- RbPbBi (P63mc): N12 volume 43.3 Å³ per atom
- AlCoIrNb (P42/mmc, tetragonal): DFT (PBEsol) reflectance at 589 nm 52.36 %, refractive index at 589 nm 4.512, extinction coefficient at 589 nm 2.739, refractive index at 193 nm 1.700, extinction coefficient at 193 nm 2.292
- CoRhCaP2 (I-4m2, tetragonal), ε_biax = -0.75% in the (100) plane: BLYP net magnetic moment 0.10 μB per atom
- GaNiTa (Cmcm, orthorhombic), ε_biax = -3% in the (010) plane: DFT (LDA) density of states within about 0.2 eV of the Fermi level 0.482 states/eV per atom
- C2H7N3O2 (P-1, triclinic): MS1 (remark: doubtful) hole mass (harmonic mean over directions) 3.676 m_e
- MoIn2O6 (I-42m, tetragonal): LAK formation energy -2.07 eV per atom
- Sn4ZnAlIn4Mg2 (I222, orthorhombic), ε_biax = -1.5% in the (010) plane: hybrid DFT (HSE06) density of states within about 0.4 eV of the Fermi level 0.312 states/eV per atom, mean in-plane stress, positive in tension -1.549 GPa
- NbZrCrN3 (I4mm, tetragonal): DFT (PBEsol) formation energy -1.21 eV per atom
- BiLuC3N6 (R3, rhombohedral): DFT (r2SCAN) volume 16.3 Å³ per atom
- 4H-GaSe: HSE06+D3 theoretical band gap 1.93 eV [measured: GaSe (P63mc): band gap 3.0 eV (film, 2 layers, 77 K, scanning tunnelling spectroscopy)]
- K4Na2AsBi (P-6m2): mTASK hole mass (harmonic mean over directions) 0.939 m_e
- MgPbSrH6 (P3m1, trigonal): N12 formation energy 0.07 eV per atom
- Mo3Ni2O8 (P63mc, hexagonal), ε_biax = -1% in the (0001) plane: DFT (PBEsol) (remark: doubtful: this method may have relaxed the cell to another structure than the given one) density of states within about 0.4 eV of the Fermi level 0.406 states/eV per atom, spin polarisation near the Fermi level -40.02 %, largest spin moment on one atom 1.461 μB, energy relative to the unstrained cell 2.399 meV/atom, mean in-plane stress, positive in tension -3.535 GPa [measured: unstrained Mo3Ni2O8 (hexagonal, polar honeycomb M2Mo3O8 type, P63mc): ordered moment 1.47 μB (single crystal, for Ni, 2 K, single-crystal neutron diffraction)]
- InAlPBi (P3m1): revTPSS formation energy 0.05 eV per atom
- Pd3CoMn2 (Cmmm, orthorhombic), same cell size and shape as Mn2CoNi3: DFT (r2SCAN) net magnetic moment 1.67 μB per atom
- Rb4TeSSe4 (Cm, monoclinic), ε_biax = +1.6% in the (100) plane: hybrid DFT (HSE06) theoretical band gap 1.77 eV